| Crystal | Symmetry | System | lab value | Method | Volume [Å³/atom] |
|---|---|---|---|---|---|
| PtNi₃Si₄ | Pm | - | - | PET-OMat-S (machine-learned potential) | 13.0 |
| cubic LaAlO3 | Pm-3m | -2.4% biaxial strain in the (111) plane | unstrained LaAlO3 (Pm-3m): volume = 11.08 Å³/atom (diffraction) | DFT-PBEsol | 10.3 |
| AuMnC₂O₆ | R3̄ | at 10 GPa | - | MACE-MPA-0 (machine-learned potential) | 10.6 |
| Mo₅Ag₂ | Fmmm | - | - | PET-OMat-S (machine-learned potential) | 16.3 |
| Pb2SeTe | R-3m | at 0.5 GPa | - | DFT-PBEsol | 30.4 |
| MgSnO₂ | P4mm | at 6 GPa | - | PBE+D3 | 14.9 |
| hcp Ag | P63/mmc | - | volume = 17.81 Å³/atom (diffraction) | SCC-DFTB (tight binding) | 19.3 |
| Ba₃Ca₂Bi₃ | P4̄m2 | - | - | PBE+D3(BJ) | 39.7 |
| Ta₅W₂C₇ | R3̄m | +2.25% biaxial strain in the (0001) plane | - | DFT-PBE | 11.3 |
| Hf₄Nb₂CN₅ | P3̄m1 | - | - | DFT-r2SCAN | 11.4 |
| Cs₂SnBrClI₄ | I4mm | +3% biaxial strain in the (001) plane | - | PET-OMat-S+D3(BJ) (machine-learned potential) | 42.3 |
| Sn₂Si₃ | Cm | - | - | DFT-r2SCAN | 25.4 |
| Ca₂Mn₂SbAs₂ | C2/m | - | - | DFT-PBE | 23.4 |
| Nb₃WO₈ | Cmmm | at 9 GPa | - | PET-MAD-S 1.6 (machine-learned potential) | 11.2 |
| barium zinc oxide (BaZnO₂) | P3₁21 | -0.75% biaxial strain in the (0001) plane | unstrained BaZnO2 (P3121): volume = 17.00 Å³/atom (diffraction) | DFT-PBE | 17.4 |
| CrMoN₂ | P3̄m1 | -2% biaxial strain in the (10-10) plane | - | SevenNet-l3i5 (machine-learned potential) | 9.3 |
| Al₂PAs | R3m | +3% biaxial strain in the (0001) plane | - | DFT-PBEsol | 22.6 |
| Ni₂Cu₂N | P4/mmm | - | - | SevenNet-l3i5 (machine-learned potential) | 10.9 |
| GaSc₃N₄ | Imma | - | - | DFT-PBE | 11.2 |
| TaNb₂C₃ | P3̄m1 | +2.4% uniaxial strain along [0001] | - | PET-MAD-S 1.6 (machine-learned potential) | 11.4 |
| cotunnite-type PbBr2 | Pnma | - | volume = 30.34 Å³/atom (diffraction) | DFT-PBEsol | 29.7 |
| hexagonal boron nitride | - | - | volume = 9.04 Å³/atom (diffraction) | DFT (LDA) | 8.7 |
| Ag₃Ga₅ | Amm2 | - | - | PET-OMat-S (machine-learned potential) | 18.1 |
| SrPt3O6 | Cmmm | - | - | DFT-PBEsol | 12.2 |
| SnSi₄Ge₅ | I4̄m2 | -3.6% biaxial strain in the (001) plane | - | DFT-r2SCAN | 21.6 |
| LiCuCl₂ | P4/mmm | - | - | PET-OMat-S (machine-learned potential) | 16.9 |
| bismuth(III) chloride (BiCl₃) | Pm3̄m | -2% biaxial strain in the (001) plane | unstrained BiCl3 (Pna21): volume = 27.58 Å³/atom (diffraction) | DFT-PBEsol | 37.3 |
| TiMoCo6 | P-6m2 | +2.4% biaxial strain in the (0001) plane | - | DFT-PBEsol | 11.4 |
| AlB₂As₃ | P3m1 | - | - | PBE+D3(BJ) | 16.1 |
| Nb3MoRu5Co3 | Pmm2 | -1% uniaxial strain along [001] | - | DFT-PBE | 14.1 |
| Ta₂SiGe | Pmm2 | +0.5% uniaxial strain along [010] | - | DFT-PBE | 16.6 |
| diarsenic tritelluride (As₂Te₃) | C2/m | +0.8% uniaxial strain along [100] | unstrained As2Te3 (C2/m): volume = 28.47 Å³/atom (diffraction) | PBE+D3(BJ) | 27.6 |